Calculated properties

SevenNet-l3i5 (machine-learned potential) predicts that ZrTiNi4Te6 [No. 6] (remark: doubtful: it includes the strain energy of another functional's geometry) has an alloy formation enthalpy from the P21/m parent compounds TiNi2Te3 and ZrNi2Te3 of 2.467 meV/atom.
r2SCAN+SOC gives the (010) surface of InGa4As4Sb [No. 8] (4.1 Å thick) (remark: doubtful: it includes the strain energy of another functional's geometry) a surface energy γ of 0.5 J m⁻².
r2SCAN+rVV10 gives Ta2ReS5Se [No. 8] (remark: doubtful: it includes the strain energy of another functional's geometry) a formation energy of -1.1 eV atom⁻¹.
HSE12s gives the (311) surface of VRh3 [Pm-3m] (5.7 Å film) a calculated bandgap of 0.0 eV.
optB88-vdW predicts that CrB-type nickel monoboride has an electronic DOS in a window of about ±0.4 eV centered on the Fermi energy of 0.313 states/eV per atom.
r2SCAN+D3(BJ)-ATM predicts that the (010) surface of Ti3Mo5 [C2/m] (6.7 Å film) has a calculated bandgap of 0.0 eV.
HSEsol gives the (110) surface of B-Ta2O5 [C2/c] (9.1 Å film) a calculated min. direct gap of 4.442 eV. In experiments on bulk Ta2O5 (Amm2), the band gap is 4.0 eV (powder, diffuse reflectance).
HISS predicts that In3Ga5Se6S2 [No. 6] has a calculated largest energy gap near the Fermi level of 1.939 eV and a calculated gap between the highest occupied and lowest unoccupied levels of 1.939 eV.
mBEEF predicts that the H_i⁰ defect in Si9C [No. 82] (Si-rich limit, 30-atom supercell) (remark: doubtful: it includes the strain energy of another functional's geometry) has a defect formation energy of 1.8 eV.
DFT-HSE06 predicts that a neutral Pt-on-Ag antisite (site 5 of 7) in PtPdAg14 [Amm2] (32-atom cell) has an electronic DOS in a window of about ±0.4 eV centered on the Fermi energy of 0.275 states/eV per atom.
PET-OMAD-S (machine-learned potential) predicts that Hg2Zn2SeTe3 [P3m1] (remark: without LO-TO splitting) has an ω_max(Γ) of 187 cm^-1.
DFT-PBEsol gives the V_Ni⁰ defect (next to 8 Al, 2 Ni and 4 Rh) in Rh3CoNi3Al7 [No. 1] (periodic cell with 28 atoms) an electronic DOS in a window of about ±0.4 eV centered on the Fermi energy of 0.458 states/eV per atom, an electron spin polarization in an energy window around EF of 1.14 %, a total magnetization of the cell of 1.192 μ_B and a maximum site-projected spin moment of 0.390 μ_B.
DFT-r2SCAN gives the Ag_Au defect (next to 6 Al and 4 Au) in Au3Al2 [No. 62] (1/24 substitution) a substitution energy E_sub of 0.8 eV.
DFT (LDA) gives the O_i⁰ defect in MgSnO2 [No. 39] (32-atom simulation cell, with respect to the elemental phases) (remark: doubtful: it includes the strain energy of another functional's geometry) a defect formation energy of -1.4 eV.
DFT-PBEsol predicts that the (11-20) surface of RuNi2Cu [No. 160] (6.4 Å thick) has a work function Φ of 4.6 eV.
DFT-HSE06 gives the (100) surface of Ag2SiSe3 [Cmc21] (12.0 Å film) a calculated bandgap of 2.1 eV.
WC gives Rb substituting for Ba in Ba3W2O9 [R-3c] (1 in 6) a total magnetization of the cell of 1 μ_B and a maximum site-projected spin moment of 0.603 μ_B.
DFT-HSE06 predicts that Cu3PSe4 (copper selenophosphate) [No. 121] has a calculated largest energy gap near the Fermi level of 0.977 eV and a calculated gap between the highest occupied and lowest unoccupied levels of 0.977 eV. In the lab, Cu3PSe4 (Pmn21) shows a band gap of 1.4 eV (powder, 295 K, diffuse reflectance).
DFT-r2SCAN predicts that the Ge_Al defect in D03 triiron aluminide (1/8 substitution) has an electronic DOS in a window of about ±0.4 eV centered on the Fermi energy of 0.768 states/eV per atom, an electron spin polarization in an energy window around EF of -54.69 % and a maximum site-projected spin moment of 2.653 μ_B.
DFT-PBEsol predicts that ScIrGa2 [No. 63] (remark: without LO-TO splitting) has an ω_max(Γ) of 235 cm^-1.
EV93 gives Pt5NiAl9 [P3m1] an electronic DOS in a window of about ±0.4 eV centered on the Fermi energy of 0.207 states/eV per atom.
rVV10 gives P substituting for Se (site 1 of 7) in TaMo3Se7Te [P1] (1 in 14) an electronic DOS in a window of about ±0.4 eV centered on the Fermi energy of 0.450 states/eV per atom.
r2SCAN+SOC gives the Al_B defect in SrIr2B2 [No. 70] (1/12 substitution) an electronic DOS in a window of about ±0.4 eV centered on the Fermi energy of 0.188 states/eV per atom.
DFT-PBEsol gives Ti2Cr2C3 [No. 12] a Debye temperature from elastic constants of 756.3 K.